Calculated properties

Measurements on unstrained SiO2 (P42/mnm) find an optical gap of 8.75 eV (single crystal, 290 K, optical absorption threshold). rev-vdW-DF2 predicts that silica (space group Cc, #9) (under uniaxial strain of -3.6% in the [010] direction, other dimensions fixed) has a calculated smallest direct gap of 5.523 eV. HSE06 predicts that a sheet of LiAlCl4 has a calculated smallest direct gap of 6.085 eV. HSE06@PBE gives ZnCdP2S6 (space group C2, #5) (biaxially strained by -1% in the (001) plane) a calculated smallest direct gap of 3.574 eV. PBE gives TiHfSi2O8 (space group I-4m2, #119) (biaxially strained by -1.2% in the (001) plane) a calculated smallest direct gap of 2.739 eV. PBE+D3 gives aluminum oxychloride (space group Pmmn, #59) (-1% uniaxial strain parallel to [100]) a calculated smallest direct gap of 5.972 eV. rSCAN predicts that copper cadmium phosphide (Cu2Cd3P10) (space group R3m, #160) (+1% uniaxial strain parallel to [1-100]) has a calculated smallest direct gap of 1.233 eV. HSE06@PBE gives K2ClI (space group R-3m, #166) a calculated smallest direct gap of 4.636 eV. rev-vdW-DF2 predicts that Sn3Ge5Se7Te (space group Pm, #6) has a calculated smallest direct gap of 0.570 eV. HSE06@PBE predicts that SnSi3O8 (space group P3m1, #156) has a calculated smallest direct gap of 5.158 eV. PBEsol gives Al2AsSb (space group R3m, #160) (biaxially strained by +2.4% in the (10-10) plane) (remark: doubtful: the gap is so narrow that the bands may be crossed or inverted) a calculated smallest direct gap of 0.128 eV. HSE06@PBE predicts that sodium lithium niobium oxide (NaLiNb2O6) (space group R3, #146) (sheared by +1.5% between the [0001] and [11-20] axes) has a calculated smallest direct gap of 5.993 eV. PBE predicts that sodium palladium iodide (Na2PdI6) (space group I4/mmm, #139) (remark: doubtful: the gap is so narrow that the bands may be crossed or inverted) has a calculated smallest direct gap of 0.412 eV. r2SCAN+D4 predicts that bismuth oxyselenide (space group I4/mmm, #139) (+0.75% uniaxial strain parallel to [001]) has a calculated smallest direct gap of 1.682 eV. mBJ gives sodium bismuth zirconium oxide (NaBiZr2O6) (space group P4mm, #99) a calculated smallest direct gap of 4.163 eV. When MgZnO2 (alloy, P63mc) is measured, the band gap is 4.5 eV (film). PBEsol gives MgZnO2 (space group P3m1) a calculated smallest direct gap of 1.245 eV. PBEsol predicts that cesium rubidium chloride (Cs3RbCl4) (space group Cmmm, #65) has a calculated smallest direct gap of 4.768 eV. PBE0@PBE gives a sheet of GeSb2SeTe3 (+1.2% uniaxial strain in its plane, at right angles to a shortest lattice vector) a calculated smallest direct gap of 1.477 eV. HSE06 gives Sn3SiC4 (space group P-43m, #215) (biaxially strained by -2.4% in the (001) plane) a calculated smallest direct gap of 2.268 eV. Measurements on Cs2SnCl6 (Fm-3m) find a band gap of 3.9 eV (vacancy-ordered double perovskite). PBE+D3(BJ) gives vacancy-ordered double perovskite cesium hexachlorostannate (space group Fm-3m, #225) a calculated smallest direct gap of 2.590 eV. In experiments on B (amorphous), the smallest direct gap is 1.38 eV (film, from spectral dependence of imaginary permittivity, optical constants). HSE06@PBE predicts that α-B (space group R-3m) (+1.5% uniaxial strain along [1-100], other dimensions held) has a calculated smallest direct gap of 2.628 eV. HSE06@PBE predicts that ZrSi2N4 (space group R3m, #160) has a calculated smallest direct gap of 3.519 eV. HSE06 gives Ba2ZrTiO6 (space group Fm-3m) (+4.5% biaxial strain in the (001) plane) a calculated smallest direct gap of 3.425 eV. HSE06@PBE gives Al4TeSe2S (space group P3, #143) (biaxially strained by +1% in the (0001) plane) a calculated smallest direct gap of 1.829 eV. Measurements on unstrained CdSe (α, P63mc) find a band gap of 1.74 eV (298 K). HSE06@PBE gives wurtzite CdSe (space group P63mc) (+1% uniaxial strain along [0001]) a calculated smallest direct gap of 1.268 eV.